DFT results

## Nb₆Al₂InC₃ (Cm, No. 8)
r²SCAN results
ΔHf: -0.6 eV atom⁻¹

## ScPt₂Cd (I4̄m2, No. 119)
RPA@r²SCAN results
ΔHf: -0.9 eV atom⁻¹

## Mg₃TiRh₄ (P4/mmm, No. 123)
GGA-PBEsol results
ΔHf: -0.6 eV atom⁻¹

## lithium hexafluoroarsenate(V) (LiAsF₆) (Fm3̄m, No. 225)
HSE results
ΔHf: -2.5 eV atom⁻¹

## Ba₃SrBi₂O (Immm, No. 71)
GGA-PBEsol results
ΔHf: -1.5 eV atom⁻¹

## germanium(II) telluride (GeTe) (Cmcm, No. 63)
MACE-MPA-0 (machine-learned potential) results
remark: doubtful: it includes the strain energy of another functional's geometry
ΔHf: -0.1 eV atom⁻¹
measured: GeTe (R3m): formation enthalpy -49.5 kJ/mol, or -0.2565 eV/atom (powder, 298 K)

## Sn₄SiGe₅ (Cm, No. 8)
SevenNet-0 (machine-learned potential) results
ΔHf: 0.1 eV atom⁻¹

## ScV₃N₄ (Cmmm, No. 65)
r²SCAN results
ΔHf: -1.4 eV atom⁻¹

## dipotassium hexafluorotitanate (K₂TiF₆) (Fm3̄m, No. 225)
PET-MAD-S 1.6 (machine-learned potential) results
ΔHf: -3.5 eV atom⁻¹

## Pb₃CdS₄ (R3̄m, No. 166)
r²SCAN results
ΔHf: -0.7 eV atom⁻¹

## PdPtAg10 (C2/m)
MS2 results
remark: doubtful: it includes the strain energy of another functional's geometry
ΔHf: 0.0 eV atom⁻¹

## BaMgAg₂Ga (Imm2, No. 44)
PET-MAD-S 1.6 (machine-learned potential) results
remark: doubtful: it relaxed to a cell whose proportions differ from the given one's by over 8%
ΔHf: -0.3 eV atom⁻¹

## VRuSi (I4mm, No. 107)
RPA@r²SCAN results
ΔHf: -0.4 eV atom⁻¹

## Cd₂Be₃S₃Se₂ (R3m, No. 160)
PET-MAD-S 1.6 (machine-learned potential) results
ΔHf: -0.8 eV atom⁻¹

## SrRu₂Si₂ (I4/mmm, No. 139)
OFR2 results
ΔHf: -0.7 eV atom⁻¹

## Sn₃TeSe₅ (R3, No. 146)
r²SCAN+D3(BJ) results
ΔHf: -0.4 eV atom⁻¹

## Pb2Sn2S3Se (Pm)
SOGGA results
ΔHf: -0.5 eV atom⁻¹

## CaZn₄Te₅ (I4̄m2, No. 119)
PET-OMAD-S (machine-learned potential) results
ΔHf: -0.6 eV atom⁻¹

## Zn₈SeTe₇ (P4̄m2, No. 115)
BLYP+D3(BJ) results
ΔHf: -0.3 eV atom⁻¹

## W2Nb2Si3Ge (Pm)
PET-OMAD-S (machine-learned potential) results
ΔHf: -0.3 eV atom⁻¹

## MnAg2SnTe4 (I-42m)
MACE-MPA-0 (machine-learned potential) results
ΔHf: -0.2 eV atom⁻¹

## BaLa (P-6m2)
HSE results
ΔHf: 0.2 eV atom⁻¹

## Ti₅Cu (Cmmm, No. 65)
GGA-PBEsol results
ΔHf: 0.0 eV atom⁻¹

## burnt lime (CaO) (Cmcm, No. 63)
MACE-MPA-0+D3(BJ) (machine-learned potential) results
ΔHf: -3.1 eV atom⁻¹
measured: CaO (cubic, Fm-3m): formation enthalpy -3.29 eV/atom (298 K)